Computed values

crystal & space group & system & method & remark & highest-frequency Γ mode without LO–TO splitting [1/cm] & experiment \\
\hline
alpha-quartz SiO2 & P3221 & -1% biaxial strain in the (0001) plane & DFT-PBE & without LO-TO splitting & 1134 & unstrained SiO2 (P3221): highest zone-centre phonon = 1157 cm⁻¹ (1.5 K, infrared reflectivity fit) \\